Computed values

HSE06@PBE predicts that the (0001) surface of alpha-Ga2O3 (space group R-3c) (9.0 Å film) has a calculated energy gap of 4.63 eV. In experiments on bulk Ga2O3 (α, corundum, R-3c), the band gap is 5.1 eV.
PBE0@PBE predicts that 2H-aluminium phosphide (10-10) (t<sub>film</sub> = 16.7 Å) has a calculated energy gap of 3.21 eV. Measurements on bulk AlP (F-43m) find a band gap of 2.45 eV (300 K, indirect absorption edge).
GGA-PBE gives a sheet of W3Te2S4 a calculated energy gap of 1.54 eV.
GGA-PBEsol predicts that a (11-20) film of AuAg (approximately 9 Å thick, {110} in cubic notation, with cadmium replacing the outermost silver) has a calculated energy gap of 0.00 eV.
HSE06@PBE gives monoclinic ordered Cs<sub>1.5</sub>K<sub>0.5</sub>AgBi (space group No. 6) a calculated energy gap of 1.22 eV.
r²SCAN gives tetragonal HfGeSi<sub>4</sub>N<sub>8</sub> (space group No. 82) a calculated energy gap of 3.04 eV.
WC predicts that a (001) film of MgSiO<sub>3</sub> (magnesium metasilicate) (around 7 Å in thickness) has a calculated energy gap of 3.29 eV.
HSE06@PBE gives an atomically thin sheet of Sb2SSeTe (space group R3m) (N = 2 layers) a calculated energy gap of 0.89 eV.
LDA predicts that monoclinic NbW (space group No. 11) has a calculated energy gap of 0.00 eV.
WC predicts that monoclinic ordered In<sub>0.375</sub>Ga<sub>0.375</sub>Al<sub>0.25</sub>Sb (space group No. 8) has a calculated energy gap of 0.00 eV.
PBE+D3 predicts that a (001) film of AgCl (silver(I) chloride) (ca. 11 Å thick, outermost silver exchanged for lithium) has a calculated energy gap of 2.05 eV.
HSE06@PBE predicts that a sheet of monoclinic W<sub>2</sub>MoS<sub>3</sub>Se<sub>3</sub> (space group No. 8) (2 layers thick) has a calculated energy gap of 1.73 eV.